Simulation summary

compound & symmetry & system & theory & result & measured \\
\hline
Ir3RhAl4 intermetallic & No. 229 & - & r2SCAN & formation energy from the elements -1.09 eV atom⁻¹ & - \\
thallium lead triiodide & No. 221 & 2 GPa & PET-MAD-S 1.6 (machine-learned potential) & atomic volume 44.9 Å3/atom & TlPbI3 (Cmcm) at ambient pressure: volume 40.81 Å³/atom (diffraction) \\